A sheet of SbBr3 (C2/m) (1 layer) was studied in DFT-HSE06, where its calculated energy gap equals 3.19 eV. The (010) surface of CuAgGeSe3 (Cm, No. 8) (4.1 Å slab) was studied in DFT-PBE, where its valence band maximum below the vacuum level equals 4.99 eV. Within DFT-PBEsol, a neutral N vacancy (site 1 of 6) in InGa3Al2N6 (P3m1) (36-atom cell) is found to have an avg. 1NN radial relaxation around the defect (+ outward, − inward) of -0.101 Å and a maximum host-atom displacement Δr_max of 0.186 Å. Within AM05, a neutral Si vacancy (site 2 of 3) in Si4GeSn3 (P2) (32-atom cell) is found to have a N(E) within ~0.4 eV of E_F of 0.213 states/eV per atom. Within DFT-PBEsol, chalcopyrite zinc germanium arsenide is found to have a volume of 22.4 Å^3/atom. When it is measured, the volume is 22.40 Å³/atom (diffraction). Within WC, the (111) surface of CaF2-type cobalt disilicide (15.3 Å slab) is found to have a N(E) within ~0.2 eV of E_F of 0.450 states/eV per atom. The (11-20) surface of SrFCl (P63/mmc, No. 194) (6.2 Å slab) was studied in DFT-PBEsol, where its average nearest-neighbor distance equals 2.511 Å, its film thickness measured between the outermost atomic centers equals 4.264 Å and its shortest nearest-neighbor distance equals 2.249 Å. The (001) surface of rutile ZnF2 (P42/mnm) (7.9 Å film) was studied in PW91, where its CBM depth below vacuum equals 4.24 eV. Within PBE0@PBE, ordered Ge0.5Si0.5O2 (C2221, No. 20) is found to have a calculated smallest direct gap of 7.096 eV. An iron atom occupying a nickel lattice site (Fe_Ni) in fluorite-type nickel disilicide (1 out of 8) was studied in DFT-r2SCAN (remark: doubtful: it includes the strain energy of another functional's geometry), where its substitution energy equals -0.42 eV. Within PBE+D3(BJ), TaWS2Se2 (P3m1) is found to have a lattice constant a of 3.286 Å and a lattice constant c of 24.79 Å. A lead atom occupying an aluminum lattice site (Pb_Al) in ScAlO3 (scandium aluminate) (R32, No. 155) (1 out of 8) was studied in PET-OMat-S (machine-learned potential), where its substitution energy equals 6.48 eV.